HISS predicts that cubic Ba2MgO6Ru (No. 225) (remark: not the ground state) has a maximum spin magnetic moment on a single atom of 1.466 Bohr magnetons.

HSEsol gives the (100) triclinic Br6Li2MnTl surface (No. 2) (10.4 Å film) a maximum spin magnetic moment on a single atom of 4.036 Bohr magnetons.

GGA-PBEsol predicts that delafossite CeKS2 has a maximum spin magnetic moment on a single atom of 0.896 Bohr magnetons. In experiments on it, the ordered moment is 0.32 μB (delafossite, rhombohedral, for Ce, 0.072 K, neutron powder diffraction).

HSE06 hybrid DFT predicts that the (010) surface of CsVSSe2 (P-1) (13.1 Å film) has a maximum spin magnetic moment on a single atom of 1.535 Bohr magnetons.

HSE06 hybrid DFT predicts that rhombohedral Al3B4NdO12 has a maximum spin magnetic moment on a single atom of 2.901 Bohr magnetons.

MS-PBEl gives the (11-20) rhombohedral CuF6Pb surface (No. 148) (10.8 Å film) a maximum spin magnetic moment on a single atom of 0.789 Bohr magnetons.

HSE06 hybrid DFT predicts that the (10-10) hexagonal americium(III) chloride surface (No. 176) (12.7 Å film) has a maximum spin magnetic moment on a single atom of 5.782 Bohr magnetons.

r2SCAN meta-GGA predicts that molybdenum on the aluminum site (MoAl) in orthorhombic yttrium orthoaluminate (No. 62) (1 in 8) (remark: doubtful: differences from other cells or methods may come from unequal k-meshes, smearings or other settings) has a maximum spin magnetic moment on a single atom of 1.781 Bohr magnetons.